Task: estimate the PBEsol result for SrPt5 (P6/mmm).
Answer: average DOS within approximately ±0.2 eV of the Fermi level 0.595 states/eV per atom, orientationally averaged unscreened plasma frequency 4.817 eV, Drude ħω_p (c-axis component) 5.516 eV, orientation-averaged ρλ product 12.31 10⁻¹⁶ Ω m², in-plane ρ_0 × λ (⊥ c) 15.17 10⁻¹⁶ Ω m² and ρ_0 × λ (∥ c) 8.935 10⁻¹⁶ Ω m²

Task: estimate the r²SCAN+rVV10 result for RhIrAl2 (Fm-3m, No. 225).
Answer: average DOS within approximately ±0.2 eV of the Fermi level 0.304 states/eV per atom and average electron speed at the Fermi level 4.579 10⁵ m/s

Task: estimate the rev-vdW-DF2 result for ZrAuIn (P63mc, No. 186) (remark: doubtful: it includes the strain energy of another functional's geometry).
Answer: heat of formation -0.5 eV atom⁻¹

Q: What does r²SCAN+D4 give for Cu2Bi2O2SSe (P4mm, No. 99)?
A: The electron effective mass is 0.26 m_0.

Q: What does LDA give for ordered Sn0.125Ge0.75Si0.125 (I-4, No. 82) (+3% biaxial strain parallel to (001)) (remark: without LO-TO splitting)?
A: The ω_max(Γ) is 354 cm-1.

Q: What does r²SCAN+SOC give for Pt3Al (Pm-3m) (-0.8% biaxial strain in the (110) plane)?
A: The average volume per atom is 15 Å^3/atom.

Task: estimate the rVV10 result for Ti3S4Se2 (P3m1, No. 156) (using the Ge3S4Se2 cell parameters) (remark: without LO-TO splitting).
Answer: ω_max(Γ) 339 cm-1

Task: estimate the HSE06 result for ordered ScSi1.5Ge0.5 (R-3m, No. 166).
Answer: heat of formation -0.2 eV atom⁻¹

Q: What does HSE03 give for RbLiCdF6 (P312, No. 149)?
A: The calculated energy gap is 0.0 eV.

In the lab, unstrained PbSe (Fm-3m) shows a volume of 28.67 Å³/atom (298 K, diffraction).
Task: estimate the HSE06 result for B1 PbSe (uniaxially strained by -1.2% along [111]).
Answer: average volume per atom 29 Å^3/atom

Q: What does PBEsol give for NbP2 (P6/mmm, No. 191)?
A: The average volume per atom is 14 Å^3/atom.

Q: What does LDA give for TiVIr2O8 (Immm, No. 71) (remark: doubtful: it includes the strain energy of another functional's geometry)?
A: The heat of formation is -2.2 eV atom⁻¹.